Calculated properties

WC run on NbPtCu4 (space group #216) finished: formation energy = -0.19 eV/atom
GGA-PBEsol run on MgSnTe2 (space group R-3m), at 2 GPa (remark: without LO-TO splitting) finished: highest zone-center phonon frequency = 256 cm-1
rigid-ion Morse (force field) run on anatase-type ZrO2 finished: volume = 14.2 Å³/atom; vs experiment: ZrO2 (P21/c): volume 11.74 Å³/atom (diffraction)
vdW-DF2 run on SrSbAs2 (space group #12) finished: formation energy = -0.53 eV/atom
HSE run on ZrF4 (space group Fdd2) finished: theoretical band gap = 8.43 eV
HSE06+D3(BJ) run on ScSI (space group #166) finished: theoretical smallest direct gap = 2.851 eV
r²SCAN run on NaAgCdGeSe4 (space group #82) finished: volume = 27.4 Å³/atom
HSE run on CdZn2S3 (space group #156), pressurized to 1.5 GPa finished: lowest optical phonon at the zone centre (negative if imaginary) = 47.04 cm⁻¹
r²SCAN run on Sr2MgAs2 (space group #36) finished: lowest optical phonon at the zone centre (negative if imaginary) = 78.30 cm⁻¹, mean lattice thermal conductivity at 300 K = 2.611 W/(m K), mean lattice thermal conductivity at 300 K with a single isotope of each element = 2.627 W/(m K)
HSE06+D3(BJ) run on PdPtSn2S8 (space group #2), +3.6% (100) biaxial strain, out-of-plane dimension fixed finished: lowest optical phonon at the zone centre (negative if imaginary) = 76.33 cm⁻¹
r²SCAN run on BeCd4S5 (space group #82), pressurized to 2 GPa finished: volume = 22.0 Å³/atom
r²SCAN run on RbMgBi (space group #129), -2.25% (110) biaxial strain (remark: without LO-TO splitting) finished: highest zone-center phonon frequency = 249 cm-1
PET-OMAD-S (machine-learned potential) run on Hf3BN2 (space group #71) finished: formation energy = -1.55 eV/atom
PET-OMat-S (machine-learned potential) run on In2SSe2 (space group I41md) finished: lowest optical phonon at the zone centre (negative if imaginary) = 39.65 cm⁻¹, mean lattice thermal conductivity at 300 K = 1.377 W/(m K), lattice thermal conductivity across the c axis at 300 K = 1.478 W/(m K), lattice thermal conductivity along the c axis at 300 K = 1.174 W/(m K), mean lattice thermal conductivity at 300 K with a single isotope of each element = 1.381 W/(m K)
optB88-vdW run on Al4SeS3H4 (space group #1) (remark: doubtful: the cell isn't fully relaxed) finished: formation energy = -0.73 eV/atom
HSE run on Li2CdSnSe4 (space group #121) finished: highest zone-centre vibration of the computed cell = 341.7 cm⁻¹
HSE12s+SOC run on Lu4NO3 (space group Pm-3m) finished: theoretical band gap = 0.00 eV
GGA-PBEsol run on Sc2SnSe (space group #166) finished: lowest optical phonon at the zone centre (negative if imaginary) = 106.3 cm⁻¹
HSE run on Mg5Y (space group #65) finished: density of states within about 0.2 eV of the Fermi level = 0.456 states/eV per atom
DFT-LDA run on YZrCu2Al2 (space group P-6m2), on the lattice of YZrCu2Ga2 finished: density of states within about 0.2 eV of the Fermi level = 0.848 states/eV per atom
GGA-PBEsol run on RbNaHgF6 (space group #149) (remark: doubtful: a missing or small moment may come from starting with too little spin, or none; without LO-TO splitting) finished: highest zone-center phonon frequency = 444 cm-1
MS-B86bl run on NaScSe2 (space group #122) finished: theoretical band gap = 2.98 eV
GGA-PBEsol run on LaTiSi3 (space group #194) (remark: doubtful) finished: density of states within about 0.2 eV of the Fermi level = 0.268 states/eV per atom
GGA-PBEsol run on ordered Si0.5Ge0.5C (space group #115) finished: transverse speed of sound in a polycrystal = 5.991 km/s, elastic Debye temperature = 880.8 K